DFT results

[MACE-MPA-0 (machine-learned potential)] cubic Laves phase ScAl2: shear modulus (Hill average) = 69.43 GPa, Young's modulus (Hill average) = 168.5 GPa, elastic constant C11 = 192.5 GPa, elastic constant C12 = 50.74 GPa, elastic constant C44 = 68.49 GPa, Poisson's ratio (Hill average) = 0.213
[PET-OMat-S (machine-learned potential)] Ta5NbC3N3 (Imm2): shear modulus (Hill average) = 160.4 GPa, Young's modulus (Hill average) = 405.4 GPa, Poisson's ratio (Hill average) = 0.264, longitudinal speed of sound in a polycrystal = 6.318 km/s, transverse speed of sound in a polycrystal = 3.577 km/s, elastic Debye temperature = 519.1 K
[DFT (LDA)] wurtzite gallium antimonide: shear modulus (Hill average) = 32.42 GPa, Young's modulus (Hill average) = 80.91 GPa, elastic constant C11 = 102.7 GPa, elastic constant C12 = 35.58 GPa, elastic constant C13 = 21.88 GPa, elastic constant C33 = 116.8 GPa; vs measured: GaSb (F-43m): shear modulus = 34.2 GPa (isotropic average of measured elastic constants); GaSb (sphalerite, F-43m): Young's modulus = 76 GPa
[MACE-MPA-0 (machine-learned potential)] PbSiGe2 (Pmm2): shear modulus (Hill average) = 19.51 GPa, Young's modulus (Hill average) = 51.68 GPa, Poisson's ratio (Hill average) = 0.325, longitudinal speed of sound in a polycrystal = 3.550 km/s, transverse speed of sound in a polycrystal = 1.809 km/s, elastic Debye temperature = 202.4 K
[PBE+U] SnZrO3 (Pm-3m): shear modulus (Hill average) = 73.39 GPa, Young's modulus (Hill average) = 190.5 GPa, elastic constant C11 = 297.2 GPa, elastic constant C12 = 87.45 GPa, elastic constant C44 = 57.60 GPa
[PET-OMAD-S (machine-learned potential)] SrAg4AsSb (R3m): shear modulus (Hill average) = 12.58 GPa, Young's modulus (Hill average) = 35.33 GPa, elastic constant C11 = 121.2 GPa, elastic constant C12 = 60.60 GPa, elastic constant C13 = 33.28 GPa, elastic constant C33 = 81.41 GPa
[PET-MAD-S 1.6+D3(BJ) (machine-learned potential)] elpasolite Rb2NaYF6: shear modulus (Hill average) = 20.70 GPa, Young's modulus (Hill average) = 53.26 GPa, elastic constant C11 = 83.43 GPa, elastic constant C12 = 20.57 GPa, elastic constant C44 = 15.56 GPa, Poisson's ratio (Hill average) = 0.286
[DFT (r2SCAN)] FeSi-type OsSi (P213): shear modulus (Hill average) = 84.97 GPa, Young's modulus (Hill average) = 226.4 GPa, elastic constant C11 = 264.6 GPa, elastic constant C12 = 204.7 GPa, elastic constant C44 = 165.1 GPa